In experiments on TaV2 (Fd-3m), the shear modulus is 47.8 GPa (10 K, resonant ultrasound spectroscopy), the Poisson's ratio is 0.375 (300 K, resonant ultrasound spectroscopy) and the bulk modulus is 194 GPa (C15, 298 K). In experiments on TaV2 (alloy, Im-3m), the Young's modulus is 143.8 GPa (295 K, resonant ultrasound spectroscopy). r2SCAN gives C15 TaV2 a G of 32.0 GPa, an elastic modulus (E) of 91.4 GPa, a Poisson's ratio of 0.43, a calculated density of 10.5 g/cm³, a bulk modulus (K) of 208 GPa and a Ranganathan–Ostoja-Starzewski anisotropy index of 0.38.
r2SCAN predicts that cubic Rh2Zn11 (I-43m) has a G of 53.2 GPa, an elastic modulus (E) of 139 GPa, a Poisson's ratio of 0.31, a calculated density of 8.47 g/cm³, a bulk modulus (K) of 119 GPa and a Ranganathan–Ostoja-Starzewski anisotropy index of 0.05.